- GaAsSe3Te (P1): GGA-PBEsol lattice constant a 5.095 Å, lattice constant b 6.971 Å, lattice constant c 5.941 Å, density 4.599 g/cm³, mean distance to the nearest neighbour 2.430 Å, mean distance from As to its 4 nearest neighbours 2.638 Å
- Ga1 Rh2 Ti1 (I4/mmm): r²SCAN density 9.570 g/cm³, mean distance to the nearest neighbour 2.644 Å, lattice constant a 4.093 Å, lattice constant c 6.699 Å, mean distance from the Ti site to its 12 nearest neighbours 2.728 Å
- F6 Mg1 Si1 (Fm-3m): r²SCAN electron effective mass 0.58 electron masses
- Bi1 K2 O6 Ta1 (Fm-3m): HSE (remark: without LO-TO splitting) highest zone-center phonon 859 cm⁻¹
- Ba1 S4 Sr3 (Pm-3m): GGA-PBEsol volume 28.0 Å³ per atom
- beta-NaFeO2-type ZnGeN2: HSE calculated band gap 3.29 eV; vs expt.: band gap = 3.2 eV (powder, diffuse reflectance at room temperature)
- TaV3Ga4 (Cm): HSE formation energy -0.27 eV per atom
- Mn1 Nb5 (Cmmm): HSE volume 16.6 Å³ per atom
- La1 Si3 Zr1 (P63/mmc), constrained to the LaTaSi3 lattice: LDA density of states within about 0.2 eV of the Fermi level 0.258 states/eV per atom
- AgHg2GaS4 (I-42m): PET-OMat-S (machine-learned potential) lowest optical phonon at the zone centre (negative if imaginary) 29.45 cm⁻¹
- Hg1 Na2 Se2 (I4/mmm), +1.6% equibiaxial strain in (001), other strain components zero: LDA calculated band gap 0.94 eV
- TaNbAs2P2 (P-1): r2SCAN+D3(BJ)-ATM formation energy -0.68 eV per atom
- Ir2 Mo1 Ti3 (Cmmm), (001) in-plane biaxial strain of +0.5%: GGA-PBEsol density of states within about 0.2 eV of the Fermi level 0.420 states/eV per atom, energy relative to the unstrained cell 0.688 meV/atom, mean in-plane stress, positive in tension 1.732 GPa
- Ca3 O5 Si1 (P-43m): HSE lowest optical phonon at the zone centre (negative if imaginary) 148.6 cm⁻¹
- CsNaPdH2 (I4mm), +0.75% biaxial strain in the (001) plane: LDA volume 20.4 Å³ per atom
- Cs3 Rb1 Te2 (P-4m2): GGA-PBEsol elastic Debye temperature 96.88 K
- NaCd2GaO4 (I-42m): HSE volume 14.7 Å³ per atom
- Al1 La1 S1 Se1 (Pm): PBEsol+D3 (remark: doubtful: the k-points may have missed a band edge, or a crossing of bands) hole mass (harmonic mean over directions) 0.460 m_e
- Ba4 Br1 Sb1 Te2 (I4/mmm): vdW-DF-cx (remark: doubtful) electron effective mass 0.31 electron masses
- Pd4 V1 W1 (P4/mmm): HISS calculated band gap 0.00 eV
- InGa3AsSb3 (Cm), at 6 GPa: PET-MAD-S 1.6 (machine-learned potential) lowest optical phonon at the zone centre (negative if imaginary) 41.50 cm⁻¹
- Ca1 S4 Se2 Zn5 (P3m1): r²SCAN (remark: without LO-TO splitting) highest zone-center phonon 342 cm⁻¹
- Cs1 Li4 P2 Rb1 (Pmm2): rVV10+SOC elastic Debye temperature 248.8 K
- InBN2 (P-4m2), at 4.5 GPa: HSEsol calculated smallest direct gap 2.016 eV
- K3 Rb1 S2 (P-4m2): GAM electron effective mass 0.36 electron masses
- F4 Lu3 S4 Sc1 (I4mm): GGA-PBEsol (remark: doubtful) mean electronic relative permittivity 6.844, long-wavelength refractive index (mean over directions) 2.616
- Cd1 Ge2 Sb4 Zn1 (I-4): PET-OMat-S (machine-learned potential) (remark: without LO-TO splitting) highest zone-center phonon 207 cm⁻¹
- Br6 Lu1 Sb1 (C2): HSE06+D3 calculated smallest direct gap 3.962 eV
- Sr4SnTe5 (I4/mmm), +1.5% uniaxial strain along [001]: SG4 volume 35.5 Å³ per atom
- Ag2Pb2BrCl5 (Cm): HSE electron effective mass 0.70 electron masses
- P2 S6 Ti1 (R3): r2SCAN+D3(BJ) volume 21.9 Å³ per atom; vs expt.: P2 S6 Ti1 (Fdd2): volume = 24.13 Å³/atom (diffraction)
- Au1 Cs2 I1 (P4/mmm): BEEF-vdW volume 49.4 Å³ per atom